DFT results

1. Ca3Bi2 [P-3m1, trigonal]: GGA-PBEsol C33 31.69 GPa, C44 21.99 GPa, Hill-averaged Poisson ratio 0.308, longitudinal wave speed c_L in a polycrystal 3.132 km/s, polycrystalline transverse sound velocity 1.651 km/s, Θ_D (elastic) 169.9 K
2. spinel MgAl2Se4: GGA-PBEsol hole conductivity effective mass (directional harmonic mean) 0.618 m_e, Voigt–Reuss–Hill shear modulus 27.50 GPa, VRH Young's modulus 72.68 GPa, C11 85.97 GPa, C12 58.65 GPa
3. w-AlN: MEAM (force field) atomic volume 10.4 Å³/atom; vs lab value: volume 10.43 Å³/atom (diffraction)
4. rocksalt CaS [Fm-3m, cubic], +0.8% isotropic strain within the (001) plane: GGA-PBE calculated E_gap 2.31 eV; vs lab value: unstrained CaS (Fm-3m): band gap 4.41 eV
5. ScAuGe [P6_3mc, hexagonal], +1% biaxial (0001) strain at constant perpendicular cell length: GGA-PBE ΔE vs. the undeformed cell 3.096 meV/atom, average in-plane stress (σ_xx + σ_yy)/2 (tensile > 0) 2.674 GPa
6. Al2PAs [P3m1, trigonal], +2.4% isotropic strain within the (0001) plane: GW (G₀W₀@PBE) calculated E_g (direct) 2.352 eV
7. CuAu-ordered GaAlN2: RPBE atomic volume 11.3 Å³/atom
8. wurtzite ZnS [P6_3mc, hexagonal], -2% isotropic strain within the (11-20) plane: PBEsol on HSE06 bands + SOC isotropic average of the electron mobility at T = 300 K 466.4 cm²/Vs, electron mobility (strain-plane average, 300 K) 455.5 cm²/Vs, mobility of electrons along the normal to the strained plane at T = 300 K 488.1 cm²/Vs, directionally averaged hole mobility at 300 K 59.68 cm²/Vs, average hole mobility in the strained plane at 300 K 69.82 cm²/Vs, μ_h (300 K, perpendicular to the strained plane) 39.40 cm²/Vs; vs lab value: unstrained ZnS (phase not stated): electron mobility 0.014 m²/(V s), or 140 cm²/(V s) (293 K), hole mobility 10 cm²/(V s) (300 K, high-purity)